crystal  space group  theory  atomic volume [Å³ per atom]  experiment
GeSiHCl  P3m1  DFT (r2SCAN)  22.3  -
Dy$_{12}$Si$_{12}$O$_{41}$  C2/m, monoclinic  DFT (r2SCAN)  13.1  -
Y7CmSi8O28  P1  DFT (r2SCAN)  13.0  -
HfTiO4  P21212  DFT (r2SCAN)  11.2  -
Y7Cu3Te12  P1  r2SCAN+rVV10  30.6  -
Y$_{2}$ScIrO$_{6}$  P2$_{1}$/c, monoclinic  DFT (r2SCAN)  11.9  -
MgRh$_{2}$Sn$_{2}$  P-3m1, trigonal  hybrid DFT (HSE06)  18.4  -
LiGaO2  Pmc21  r2SCAN+rVV10  10.5  LiGaO2 (Pna21): volume = 10.75 Å³/atom (diffraction)
CaGdLuO$_{4}$  Pnma, orthorhombic  DFT (r2SCAN)  13.5  -
LiNi2Sb  Fm-3m  HSEsol  12.6  -
PbMg$_{23}$N$_{16}$  P1, triclinic  r2SCANh  12.5  -
Mn$_{2}$Ir$_{3}$Pt$_{2}$  I4/mmm, tetragonal  DFT (r2SCAN)  14.3  -
Cu$_{12}$Cd$_{6}$Si$_{5}$As$_{2}$Te$_{11}$S$_{12}$  P1, triclinic  r2SCANh  23.1  -
MnZn$_{7}$In$_{16}$Sn$_{8}$Sb$_{31}$I  P1, triclinic  r2SCAN+rVV10  33.1  -
Y$_{3}$NbO$_{7}$  Imma, orthorhombic  DFT (r2SCAN)  13.4  -
wurtzite cadmium(II) telluride  -  HSE06+D3  33.5  CdTe (F-43m): volume = 34.01 Å³/atom (diffraction)